| crystal | space group | system | functional | atomic volume [A^3/atom] | expt. |
|---|---|---|---|---|---|
| Na2S (sodium sulphide) | P6_3/mmc | at 4 GPa | LDA | 17.3 | Na2S (Fm-3m) at ambient pressure: volume 23.39 Å³/atom (diffraction) |